| Compound | Space group | Case | measured | Functional | Volume [Å3/atom] |
|---|---|---|---|---|---|
| ordered CdS0.5Se0.5 | P3m1 | - | - | PBE+D3(BJ) | 26.9 |
| Se | C2/m | at 1 GPa | Se (P21/c) at ambient pressure: volume 30.28 Å³/atom (diffraction) | GGA-PBE | 22.7 |
| ordered Ga0.5Al0.5P | P3m1 | at a pressure of 2 GPa | - | PET-OMat-S (machine-learned potential) | 20.4 |
| tellurium-I | - | - | volume 33.77 Å³/atom (diffraction) | PBE+D3(BJ) | 32.8 |